[GGA-PBEsol] Lu2B2O4SeS (space group Cm) (remark: without LO-TO splitting): highest optical phonon frequency at Γ = 1487 cm^-1
[r²SCAN] CdCs₂Te₂ (space group Ibam), same cell size and shape as Fr₂CdTe₂ (remark: without LO-TO splitting): highest optical phonon frequency at Γ = 146 cm^-1
[HSE] CoNbSi₂ (space group P4/nmm) (remark: without LO-TO splitting): highest optical phonon frequency at Γ = 436 cm^-1
[GGA-PBEsol] TiZrHfN₃ (space group P3m1) (remark: without LO-TO splitting): highest optical phonon frequency at Γ = 559 cm^-1
[GGA-PBEsol] NbW2AlN4 (space group P3m1) (remark: without LO-TO splitting): highest optical phonon frequency at Γ = 753 cm^-1
[PET-OMat-S (machine-learned potential)] HfZr5Rh4Cu2 (space group I4mm), +3% biaxial strain in the (110) plane (remark: without LO-TO splitting): highest optical phonon frequency at Γ = 214 cm^-1
[MACE-MPA-0+D3(BJ) (machine-learned potential)] TiNBr (space group R-3m), -3% uniaxial strain along [11-20] (remark: without LO-TO splitting): highest optical phonon frequency at Γ = 534 cm^-1
[r²SCAN] TaNaLi₂S₄ (space group P4̄2m), (001) plane strained biaxially by +1.5% (remark: without LO-TO splitting): highest optical phonon frequency at Γ = 443 cm^-1
[LDA] TlMgO₆I (space group P312) (remark: without LO-TO splitting): highest optical phonon frequency at Γ = 698 cm^-1
[Tersoff (force field)] zinc-blende SiGe, (110) plane strained biaxially by +1.2% (remark: without LO-TO splitting): highest optical phonon frequency at Γ = 442 cm^-1; vs expt.: Si0.5Ge0.5 (diamond-type random alloy, Fd-3m): highest zone-centre phonon 490 cm⁻¹ (film, 300 K, Raman scattering)
[r²SCAN] AlIn₂NAs₂ (space group I4̄m2), (001) plane strained biaxially by +1% (remark: without LO-TO splitting): highest optical phonon frequency at Γ = 422 cm^-1
[rVV10] In₃BiSe₆ (space group Pm) (remark: without LO-TO splitting): highest optical phonon frequency at Γ = 195 cm^-1
[r²SCAN] Heusler InCu₂Zr (remark: without LO-TO splitting): highest optical phonon frequency at Γ = 192 cm^-1
[GGA-PBEsol] ZnSnS₂ (space group R3̄m) (remark: without LO-TO splitting): highest optical phonon frequency at Γ = 254 cm^-1
[GGA-PBEsol] Ag2Cu2InSn (space group I4mm) (remark: without LO-TO splitting): highest optical phonon frequency at Γ = 182 cm^-1
[r²SCAN] dolomite-type BaB₂SnO₆ (remark: without LO-TO splitting): highest optical phonon frequency at Γ = 1241 cm^-1
[GGA-PBEsol] GaZn₂Ti₃ (space group P4/mmm) (remark: without LO-TO splitting): highest optical phonon frequency at Γ = 264 cm^-1
[r²SCAN+rVV10] SnMo2S5Se (space group Cm), -1% biaxial strain in the (001) plane (remark: without LO-TO splitting): highest optical phonon frequency at Γ = 457 cm^-1
[optB88-vdW] Mo₂Ti (space group Fd3̄m) (remark: without LO-TO splitting): highest optical phonon frequency at Γ = 363 cm^-1
[HSE] InPO₄ (indium phosphate) (space group I4₁/amd) (remark: without LO-TO splitting): highest optical phonon frequency at Γ = 1065 cm^-1
[GGA-PBEsol] β-TaNO (space group P21/c) (remark: without LO-TO splitting): highest optical phonon frequency at Γ = 829 cm^-1; vs expt.: highest zone-centre phonon 835 cm⁻¹ (powder, Raman at ambient conditions)
[HSE] ScLuAs₂O₈ (space group I4̄m2) (remark: without LO-TO splitting): highest optical phonon frequency at Γ = 932 cm^-1
[GGA-PBEsol] CaCu3Si (space group I4mm) (remark: without LO-TO splitting): highest optical phonon frequency at Γ = 341 cm^-1
[r²SCAN] Ga₂Cu₂Y (space group I4/mmm) (remark: without LO-TO splitting): highest optical phonon frequency at Γ = 242 cm^-1
[r²SCAN+D3(BJ)] LuFClI (space group R3m), on the lattice of LaFClI (remark: without LO-TO splitting): highest optical phonon frequency at Γ = 263 cm^-1
[r²SCAN+D3(BJ)] Ta₆Te₃S (space group Amm2) (remark: without LO-TO splitting): highest optical phonon frequency at Γ = 306 cm^-1
[r²SCAN] BaWF6 (space group Fm-3m) (remark: without LO-TO splitting): highest optical phonon frequency at Γ = 633 cm^-1
[r²SCAN] Cd₂Rh₃Nb (space group P4/mmm) (remark: without LO-TO splitting): highest optical phonon frequency at Γ = 217 cm^-1
[GGA-PBEsol] D022 Pt₃V (remark: without LO-TO splitting): highest optical phonon frequency at Γ = 182 cm^-1
[LDA] TlYGeBr₆ (space group P312) (remark: without LO-TO splitting): highest optical phonon frequency at Γ = 205 cm^-1
[GGA-PBEsol] NiNa₂O₂ (space group R3̄m) (remark: without LO-TO splitting): highest optical phonon frequency at Γ = 441 cm^-1
[r²SCAN] Zn₄MgTe₅ (space group I4̄) (remark: without LO-TO splitting): highest optical phonon frequency at Γ = 254 cm^-1